Computed values

crystal & space group & case & method & remark & result & experiment \\
\hline
WPt$_{2}$Ni$_{2}$ & C2/m, no. 12 & - & r²SCAN & - & a-axis lattice constant 8.320 angstrom; unit-cell parameter b 3.726 angstrom; c 5.990 angstrom; D$_{calc}$ 17.14 g/cm³; average nearest-neighbor distance 2.591 angstrom; angle β between the conventional lattice vectors a and c 133.8 degrees & - \\
Ti$_{2}$GeSi$_{2}$ & Immm, no. 71 & - & HSE06 & - & heat of formation -0.49 eV per atom & - \\
ordered Sc$_{0.5}$In$_{0.5}$N & P-4m2, no. 115 & uniaxial strain ∥ [001]: -1.5% & PBEsol on HSE06 bands with spin–orbit coupling & - & directionally averaged electron mobility at 300 K 706.3 cm2/V·s; μ$_{n}$ (∥ stress, 300 K) 565.8 cm2/V·s; mean electron mobility transverse to the applied stress at 300 K 776.5 cm2/V·s; hole mobility at 300 K averaged over x, y and z 44.01 cm2/V·s; hole mobility along the stress direction at 300 K 49.67 cm2/V·s; mean hole mobility transverse to the applied stress at 300 K 41.17 cm2/V·s & - \\
NaLiZnS$_{2}$ & P3m1, no. 156 & - & r²SCAN & - & heat of formation -1.27 eV per atom & - \\
Na$_{2}$CdSnTe$_{4}$ & I-4, no. 82 & - & HSE06 & - & heat of formation -0.63 eV per atom & - \\
HfNbWC$_{2}$ & R3m, no. 160 & - & PBEsol & - & lowest optical-branch frequency at the BZ center (negative for an imaginary mode) 102.0 cm-1; phonon resistivity ρ$_{ph}$ perpendicular to c at T = 300 K 21.58 uOhm cm; 300 K lattice-scattering resistivity along c 18.14 uOhm cm; λ$_{e}$-ph 0.370; electron MFP at 300 K 8.275 nm & - \\
BaV$_{2}$O$_{6}$ & C222, no. 21 & - & vdW-DF2 & doubtful: it includes the strain energy of another functional's geometry & heat of formation -2.98 eV per atom & formation enthalpy = -2280 kJ/mol (298 K, thermochemical tables) \\
CaIn$_{2}$O$_{4}$ & P2$_{1}$/m, no. 11 & - & r²SCAN & - & average nearest-neighbor distance around Ca (CN = 5) 2.429 angstrom & - \\
HfTiCSb & P-6m2 & - & PET-OMat-S (machine-learned potential) & - & mean atomic volume 16.3 A^3/atom & - \\
ZrRuRhGa & F-43m, no. 216 & - & HISS & - & lowest optical-branch frequency at the BZ center (negative for an imaginary mode) 188.2 cm-1 & - \\
LaRuGeN & P4/nmm, no. 129 & - & PBEsol & - & bulk modulus B$_{0}$ 145 GPa & - \\
Ba$_{2}$SrMn$_{2}$O$_{8}$ & R-3m, no. 166 & (0001) in-plane biaxial strain of +1.5% & PBEsol & - & largest local spin magnetic moment μ$_{spin}$ 1.438 μB; total energy per atom referenced to zero strain 2.562 meV atom⁻¹; mean biaxial stress (tension positive) 1.823 GPa & - \\